formula	symmetry	case	functional	remark	result	measured
rhombohedral HfVCSi	R3m	-	AM05	-	density of electronic states g(E) within roughly 0.2 eV on either side of the Fermi level 0.751 states/eV per atom; mean Fermi velocity ⟨vF⟩ 2.678 10⁵ m/s; near-EF spin polarization -5.39 %; largest atomic spin magnetic moment 0.331 μB	-
orthorhombic ordered Sn0.5Si0.5O2	Cmmm	-	rev-vdW-DF2	-	electron effective mass m* 0.24 m0	-
tetragonal Cu-In compound CuIn3	I4/mmm	-	PBEsol	-	cell volume per atom 21 Å³ per atom	-
Cu3Au-type ScPt3	-	-	PBE	-	formation enthalpy -1.0 eV per atom	formation enthalpy = -380 kJ/mol
HfTaCrN3	Imm2	-	PBE	-	magnetization M 0.3 μ_B/atom	-
monoclinic zinc zirconium titanium oxide (Zn2ZrTiO6)	C2/m	(001) biaxial strain, ε = +1%	PBE	doubtful	orientationally averaged effective hole mass (harmonic average) 0.870 m0	-
Ga3ScO6	R3	-	PBE	-	formation enthalpy -2.2 eV per atom	-
MgGd4Rh	F-43m	-	PBE+U	-	formation enthalpy -0.3 eV per atom	-
hexagonal Ti-Mn compound TiMn2	P63/mmc	(0001) biaxial strain, ε = +1%	SevenNet-0 (machine-learned potential)	-	cell volume per atom 13 Å³ per atom	unstrained TiMn2 (P63/mmc): volume = 13.38 Å³/atom (diffraction)
YSc2In3N6	C2/m	-	PBE	doubtful	orientationally averaged effective hole mass (harmonic average) 0.674 m0	-
orthorhombic lead zirconium titanium oxide (Pb2ZrTiO6)	Pmm2	-	PBE	-	unit-cell parameter a 4.022 Å; b 7.965 Å; lattice parameter c 4.501 Å; mass per unit volume 7.479 g/cm^3; mean nearest-neighbour distance 2.039 Å; shortest interatomic distance involving Pb 2.483 Å	-
orthorhombic ordered Zr0.25Ti0.75O2	C222	-	PBEsol	doubtful	orientationally averaged effective hole mass (harmonic average) 2.543 m0	-
TaNb3N4	R-3m	at 1.5 GPa	PET-OMat-S (machine-learned potential)	-	cell volume per atom 11 Å³ per atom	-
rhombohedral InGaNSb	R3m	-	optB88-vdW	doubtful	mean Fermi velocity ⟨vF⟩ 4.139 10⁵ m/s	-
tetragonal AlPO4	I-4	(001) biaxial strain, ε = -1.5%	LDA	-	lowest ω_opt(Γ) (< 0 if imaginary) 146.9 cm-1	-
hexagonal platinum sulfide (PtS2)	P63/mmc	-	rVV10	-	cell volume per atom 19 Å³ per atom	PtS2 (P-3m1): volume = 18.26 Å³/atom (diffraction)
AlB2-type NbB2	-	-	r²SCAN	-	formation enthalpy -0.8 eV per atom	formation enthalpy = -181 kJ/mol (298 K, direct synthesis calorimetry)
cubic gallium phosphide (GaP)	F-43m	fixed GaAs cell	LAK	-	arithmetic mean of the Voigt and Reuss shear moduli 48.90 GPa; Hill-averaged Young's modulus 108.1 GPa; C11 97.49 GPa; C12 19.73 GPa; C44 56.99 GPa	unstrained GaP (F-43m): shear modulus = 56 GPa (polycrystal, 298 K), C11 = 141.2 GPa (single crystal, 300 K), C12 = 62.53 GPa (single crystal, 300 K), C44 = 70.33 GPa (single crystal, 300 K); unstrained GaP (zincblende, F-43m): Young's modulus = 142.9 GPa (isotropic polycrystal average)
monoclinic gallium aluminum sulfide (GaAlS3)	Cc	-	PBE+D3(BJ)	-	computed band-gap energy 2.3 eV	-
monoclinic In4Ga3As3Sb4	Cm	-	PET-OMat-S (machine-learned potential)	-	lowest ω_opt(Γ) (< 0 if imaginary) 38.50 cm-1	-
trigonal ordered Cd0.5Zn0.5O	P3m1	-	revPBE	without LO-TO splitting	top zone-centre optical mode 520 cm-1	-
paraelectric LiNbO3	-	-	HSE06+D3(BJ)	-	computed direct gap Eg,dir 4.075 eV	LiNbO3 (R3c): smallest direct gap = 3.9 eV (single crystal, 298 K, direct transition)
rhombohedral InGaPAs	R3m	-	PBEsol	-	cell volume per atom 24 Å³ per atom	-
hexagonal copper indium oxide (CuInO2)	P63/mmc	fixed CuGaO2 cell	HSE06	-	computed band-gap energy 2.3 eV	-